Calculated properties

With r²SCAN, we obtain for the (100) surface of Li2BaAs2 [I4/mmm] (film 11.2 angstroms in thickness) an electron affinity of 2.14 eV.
With GGA-PBEsol, we obtain for CsRbH2BrCl3 [C2] a longitudinal speed of sound in a polycrystal of 2.604 km/s, a transverse speed of sound in a polycrystal of 1.368 km/s and an elastic Debye temperature of 148.7 K.
With HSE, we obtain for the (100) surface of Ta2AuAl [I4/mmm] (film 7.8 angstroms in thickness) a density of states within about 0.2 eV of the Fermi level of 0.537 states/eV per atom.
Calculations on the (001) surface of Co3Si [Cmcm] (film 5.5 angstroms in thickness) with r²SCAN yield a theoretical band gap of 0.00 eV. As measured, bulk Co3Si (phase not stated) has a band gap of 0 eV (metallic, no gap).
Calculations on a zinc substitutional on indium (site 1 of 4) in In4Ga3As3Sb4 [P1] (1 out of 8) with r²SCAN yield a substitution energy of 0.37 eV.
Calculations on the (010) surface of Zr2ZnAl [Amm2] (film 10.1 angstroms in thickness) with HSE12s yield a theoretical band gap of 0.00 eV.
With PET-MAD-S 1.6 (machine-learned potential), we obtain for Hf2Zr3BN4 [C2/m] a shear modulus (Hill average) of 152.8 GPa, a Young's modulus (Hill average) of 369.6 GPa, a highest zone-centre vibration of the computed cell of 639.3 cm⁻¹, an energy of mixing from Hf5BN4 and Zr5BN4 in the I4/m structure of -9.425 meV/atom, a Poisson's ratio (Hill average) of 0.210 and a longitudinal speed of sound in a polycrystal of 6.687 km/s.
With HSE, we obtain for a tin substitutional on arsenic in Ti4AuAsN2 [P-6m2] (1 out of 4) a density of states within about 0.4 eV of the Fermi level of 0.407 states/eV per atom.
Calculations on the (001) surface of cesium tetrabromogallate (CsGaBr4) [Pnma] (film 10.0 angstroms in thickness) with AM05 yield a surface energy of 0.02 J/m².
With r²SCAN, we obtain for the (110) surface of Lu5Ir2 [C2/c] (film 11.6 angstroms in thickness) a mean distance to the nearest neighbour of 2.721 Å, a distance between the film's outermost nuclei of 10.73 Å and a shortest distance between two atoms of 2.653 Å.
With GGA-PBEsol, we obtain for Au3Ag7Al [P3] a density of states within about 0.4 eV of the Fermi level of 0.287 states/eV per atom.
Calculations on a neutral interstitial hydrogen atom in Ba2Pd6AlB [C2/m] (cell size N_atoms = 30) with HSEsol yield a density of states within about 0.4 eV of the Fermi level of 0.301 states/eV per atom.
With GGA-PBEsol, we obtain for the (110) surface of FeB-type TiSi [Pnma] (6.3 Å film) a density of states within about 0.2 eV of the Fermi level of 0.788 states/eV per atom.
Calculations on Cs2TlVSe4 [I-42m] with HISS yield a theoretical smallest direct gap of 2.920 eV.
With r2SCAN+SOC, we obtain for NbWCr2 [P4/mmm] a density of states within about 0.4 eV of the Fermi level of 0.615 states/eV per atom.
Calculations on Co substituting for Mn in MnF2 [Pbcn] (1 in 8) with GGA-PBEsol (remark: doubtful: two programs disagree under PBEsol) yield a theoretical widest gap near the Fermi level of 1.073 eV and a theoretical gap between filled and empty levels of 0.318 eV. Measurements on undoped MnF2 (phase not stated) find a band gap of 9.9 eV (polymorph uncertain).
Calculations on the (101) surface of BaSc4Al5 [P4/mmm] (film 13.6 angstroms in thickness) with BEEF-vdW yield a work function of 3.42 eV.
Calculations on the (100) surface of ScCuSSe [C2/m] (film 6.2 angstroms in thickness) with r²SCAN yield a surface energy of 0.37 J/m².
Calculations on K2CdGeSe3S [Cm] with LDA (remark: doubtful: it includes the strain energy of another functional's geometry) yield an energy of mixing from K2CdGeSe4 and K2CdGeS4 in the I-42m structure of 3.610 meV/atom.
With GW (G0W0@r2SCAN), we obtain for magnesium tantalate (MgTa2O6) [C2/m] a theoretical band gap of 6.68 eV. Experiment gives MgTa2O6 (P42/mnm) a band gap of 4.28 eV (absorption edge in optical transmission).
Calculations on the (110) surface of MnCo5 [P4/mmm] (film 6.9 angstroms in thickness) with r²SCAN yield a spin polarisation near the Fermi level of -64.20 % and a largest spin moment on one atom of 4.105 μB.
With HSE, we obtain for the (100) surface of Ni5Ge [C2/m] (14.7 Å film) a theoretical band gap of 0.00 eV.
With GGA-PBEsol, we obtain for the (100) surface of ordered AlAs0.2Sb0.8 [Imm2] (film 8.6 angstroms in thickness) a surface energy of 0.64 J/m².
With r²SCAN, we obtain for neutral antisite copper on the lutetium sublattice in LaLuCu2O2Se2 [P4mm] (cell size N_atoms = 32) (remark: doubtful: the moment doesn't fit the electron count, so bands are partly filled on this k-mesh) a net spin moment of the cell of 1.013 μB and a largest spin moment on one atom of 0.639 μB.
With N12, we obtain for neutral interstitial potassium in K2AuSb [Cmcm] (cell size N_atoms = 32) (remark: doubtful) a net spin moment of the cell of 0.000 μB and a largest spin moment on one atom of 0.000 μB.
With HSE, we obtain for a neutral barium vacancy defect (14-fold site) in Ba4SrGaAl5 [P-6m2] (cell size N_atoms = 33) a density of states within about 0.4 eV of the Fermi level of 0.612 states/eV per atom.
Calculations on a neutral aluminum vacancy defect (site 3 of 3) in GaAl5As6 [Pmm2] (cell size N_atoms = 24) with GGA-PBEsol yield a theoretical widest gap near the Fermi level of 0.777 eV and a theoretical gap between filled and empty levels of 0.000 eV.
Calculations on neutral antisite magnesium on the tin sublattice in Mg4Ag3Sn [R-3m] (32-site supercell, all Δμ = 0 relative to the elemental phases) with r2SCAN+D3(BJ) (remark: doubtful: it includes the strain energy of another functional's geometry) yield a formation energy of 0.31 eV.
Calculations on Pb3S2Te [C2/c] with LDA yield a theoretical widest gap near the Fermi level of 0.499 eV and a theoretical gap between filled and empty levels of 0.499 eV.
Calculations on the (11-20) surface of CaMn2Sb2 [P-3m1] (8.3 Å film) with GGA-PBEsol (remark: not the ground state) yield a mean distance to the nearest neighbour of 2.689 Å, a distance between the film's outermost nuclei of 6.782 Å and a shortest distance between two atoms of 2.525 Å.
Calculations on Bi2Sb2S3Te3 [P2/m] with rVV10 yield a shear modulus (Hill average) of 17.92 GPa, a Young's modulus (Hill average) of 45.59 GPa and a Poisson's ratio (Hill average) of 0.272.
Calculations on a neutral Al vacancy in Ti2Al [P-62m] (36-atom cell, Al-rich) with SG4 (remark: doubtful: it includes the strain energy of another functional's geometry) yield a formation energy of 3.51 eV.